DFT results

Sr₂CoO₂(CO₃) (#46)
functional: r2SCAN
crystallographic density D_x: 4.69 g/cm³
energy above the convex hull of competing phases: 55 meV per atom
E_coh: 5.59 eV/atom

CrTeBr (#109)
functional: r2SCAN+rVV10
crystallographic density D_x: 5.44 g/cm³
energy above the convex hull of competing phases: 7 meV per atom
E_coh: 3.31 eV/atom

ilmenite-type LiAsO₃
functional: PBE
crystallographic density D_x: 4.31 g/cm³
energy above the convex hull of competing phases: -23 meV per atom
E_coh: 4.34 eV/atom
experiment: LiAsO3 (C2/c): density 3.66 g/cm³ (single crystal, pycnometry)

Rb₂PdI₆ (#225)
functional: r2SCAN+rVV10
atomic volume: 38.3 Å³/atom
experiment: volume 38.87 Å³/atom (diffraction)

Zn₄MnO₂N₃ (#1)
functional: HSE06
calculated bandgap energy: 1.73 eV

CsVWO₆ (#11)
functional: r2SCAN
shear modulus of elasticity: 41 GPa
modulus of elasticity: 104 GPa

PrNiO3 (Pnma)
functional: PBE
atomic volume: 11.5 Å³/atom
experiment: volume 11.11 Å³/atom (diffraction)

LiTiMnH6 (P63mc), no spin
functional: r2SCAN
crystallographic density D_x: 3.40 g/cm³
E_coh: 2.88 eV/atom

Li₄Fe₃GaO₈ (#166)
functional: r2SCAN+U
max. atomic moment: 4.00 Bohr magnetons
volume magnetization μ_0M: 0.00 T
energetic preference for ferromagnetism over the lowest-lying alternative ordering: -3 meV per magnetic atom

Ba2Fe2O5 (Ama2)
functional: r2SCAN+U
crystallographic density D_x: 5.71 g/cm³

LaPdSb (#194), no spin
functional: r2SCAN
enthalpy of formation: -1.27 eV/atom

Pb(SCN)Cl (#62)
functional: r2SCAN+rVV10
magnetic moment: 0.00 Bohr magnetons per atom